Calculations on Sb4Se3 in R-3m with optB88-vdW yield a density of states within about 0.4 eV of the Fermi energy of 0.108 states/eV per atom.
Calculations on Au2Ag6Bi in Immm (+0.75% shear strain between [100] and [001]) with DFT (PBEsol) (remark: doubtful) yield a density of states within about 0.2 eV of the Fermi energy of 0.251 states/eV per atom.
Calculations on BaAgPO4 in I-4 with SevenNet-0 (machine-learned potential) yield an atomic volume of 19.9 Å3/atom.
With hybrid DFT (HSE06), we obtain for TiTa3C4 in Pm-3m an atomic volume of 10.8 Å3/atom.
Calculations on In2BNP2 in Cm with r2SCAN+rVV10 yield a calculated VBM–CBM gap of 0.00 eV.
With DFT (LDA), we obtain for Pb2RbF5 in I4/mmm a hole eff. mass (directional harmonic avg.) of 1.052 m_e.
With hybrid DFT (HSE06), we obtain for ZrMgSi2O7 in C2 a calculated smallest direct gap of 6.393 eV and a hole eff. mass (directional harmonic avg.) of 2.377 m_e.
With mBEEF, we obtain for ordered LiTa0.5Nb0.5O3 in Imm2 (remark: doubtful: it includes the strain energy of another functional's geometry) a heat of formation of -2.79 eV per atom.
Calculations on ordered Ni2Si0.5Ge0.5 in Pmn2_1 with DFT (r2SCAN) yield a volumetric mass density of 8.338 g/cm³, a mean nearest-neighbour (NN) spacing of 2.321 Å, a lattice constant a of 3.727 Å, a b-axis lattice constant of 5.064 Å, a unit-cell parameter c of 7.080 Å and an average Ni-site bond length (13 nearest neighbors) of 2.563 Å.
Calculations on Rh3NiAl4 in P4/mmm with hybrid DFT (HSE06) yield an atomic volume of 12.8 Å3/atom.
With GFN1-xTB (tight binding), we obtain for Pt8Ti in I4/mmm ([110] axis strained uniaxially by -2%) an energy relative to the unstrained structure of 1.407 meV/atom and a tension-positive uniaxial stress of -1.367 GPa.
Measurements on C26H12Cl4GaS14 (P21/m) find a = 7.063, b = 34.578, c = 7.607 Å (single crystal, 296.1 K, single-crystal X-ray diffraction, on the paper's own axes). Calculations on C26H12Cl4GaS14 in P21/m with r2SCAN+D3(BJ) yield a lattice constant a of 6.987 Å, a b-axis lattice constant of 34.35 Å, a unit-cell parameter c of 7.572 Å, a volumetric mass density of 1.877 g/cm³, a mean nearest-neighbour (NN) spacing of 1.411 Å and a β angle of the conventional unit cell of 106.5 deg.